compound & symmetry & system & method & remark & average ε$_∞$ & long-wavelength index of refraction (isotropic average) & lab value \\
\hline
zinc indium selenide & #82 & ε$_{biax}$ = +0.75% in the (001) plane & DFT (PBEsol) & doubtful & 8.222 & 2.867 & ZnIn2Se4 (I-4): electronic permittivity 6.84 (film, nanostructure, transmittance and reflectance) \\
TlRbH$_2$ & #123 & - & DFT (PBE) & doubtful & 6.849 & 2.617 & - \\
cubic sodium tetraselenophosphate & - & - & DFT (PBE) & doubtful & 5.164 & 2.272 & - \\
sodium hexafluoroantimonate & #225 & uniaxial ε_[110] = +1.6%, ε$_⊥$ = 0 & DFT (PBEsol) & - & 1.741 & 1.320 & - \\